Computed values

AlGaN₂ (Cmmm, #65)
functional: r2SCAN+D3(BJ)
V/N: 11.3 Å^3/atom

Rb₃ZnF₆ (P1̄, #2)
functional: vdW-DF-C09
V/N: 17.9 Å^3/atom

InAlPSb (Pmc2₁, #26)
functional: r²SCAN
V/N: 27.1 Å^3/atom

BaSrTa₂O₆ (P4/mmm, #123)
functional: vdW-DF2
V/N: 14.4 Å^3/atom

Mg₃Hf₂ZrO₉ (Cmmm, #65)
functional: SevenNet-l3i5 (machine-learned potential)
V/N: 13.9 Å^3/atom

Nb (Fd3̄m, #227)
functional: r²SCAN
V/N: 18.7 Å^3/atom
measured: Nb (Im-3m): volume 17.98 Å³/atom (diffraction)

TlTeS (Cmcm), at 4.5 GPa
functional: HISS
remark: doubtful: it relaxed to a cell whose proportions differ from the given one's by over 8%
V/N: 24.9 Å^3/atom

Ca₅MgS₆ (C2/m, #12)
functional: SevenNet-0 (machine-learned potential)
V/N: 22.5 Å^3/atom

InSnI₂Br (Cm, #8)
functional: PET-MAD-S 1.6 (machine-learned potential)
V/N: 41.0 Å^3/atom

CuMg₃Zn₂ (Amm2, #38)
functional: GGA-PBEsol
V/N: 17.4 Å^3/atom

Ti₃Au₂In (P4/mmm, #123)
functional: HSE
V/N: 17.7 Å^3/atom

Mg₂Cd₂Hg₂TeS₅ (C2, #5), +1.5% uniaxial strain along [010]
functional: HSE
V/N: 26.3 Å^3/atom

Au (Fm3̄m, #225), +3% uniaxial strain along [001]
functional: EAM (force field)
V/N: 16.9 Å^3/atom
measured: unstrained Au (Fm-3m): volume 16.88 Å³/atom (293 K, diffraction)

CsRbPb₂Br₆ (Pmn2₁, #31)
functional: PET-OMat-S+D3(BJ) (machine-learned potential)
V/N: 36.4 Å^3/atom

Ga₄AlP₅ (I4̄, #82)
functional: PET-OMAD-S (machine-learned potential)
V/N: 20.2 Å^3/atom

Ag₂HgGeSe₃Te (Cm, #8), at 1 GPa
functional: LDA
V/N: 25.9 Å^3/atom

CaInAlCl₄F₂ (C2, #5)
functional: LDA
V/N: 22.5 Å^3/atom

Ca₆S₅Se (C2/m, #12), -2% uniaxial strain along [100]
functional: MACE-MPA-0 (machine-learned potential)
V/N: 23.7 Å^3/atom

Sc4FeRu3 (Im-3m)
functional: MS0
remark: doubtful
V/N: 16.8 Å^3/atom

La₂PtZn (Amm2, #38)
functional: r2SCAN+SOC
V/N: 26.3 Å^3/atom

Mg₂Zn₂S₃Se (P3m1, #156)
functional: LDA
V/N: 21.2 Å^3/atom

Ru4AlGa3 (Im-3m)
functional: PET-OMAD-S (machine-learned potential)
V/N: 13.3 Å^3/atom

TaOs₃ (Pm3̄m, #221)
functional: HSE
V/N: 14.7 Å^3/atom

tetragonal PbTiO₃ (P4mm, #99), -3.6% uniaxial strain along [100]
functional: GGA-PBEsol
V/N: 13.1 Å^3/atom
measured: unstrained PbTiO3 (P4mm): volume 12.68 Å³/atom (298 K, diffraction)

2H-AlP, +0.8% biaxial strain in the (0001) plane
functional: r²SCAN
V/N: 20.7 Å^3/atom

LaSn2 (I41/amd)
functional: LDA
V/N: 29.1 Å^3/atom

SnSi7 (P-43m)
functional: GGA-PBEsol
V/N: 21.6 Å^3/atom

Si₂Sb₂TeSe₅ (P1, #1)
functional: rVV10
V/N: 28.3 Å^3/atom

Ti₂Sn₃S₇Se₃ (P3m1, #156)
functional: r2SCAN+D3(BJ)
V/N: 22.4 Å^3/atom

TaMoAuPt (Pmmm)
functional: rev-vdW-DF2
V/N: 16.2 Å^3/atom

Mg₃Y (Pm3̄m, #221)
functional: GGA-PBEsol
V/N: 24.8 Å^3/atom

PbF3 (Fm-3m)
functional: HSE
V/N: 22.9 Å^3/atom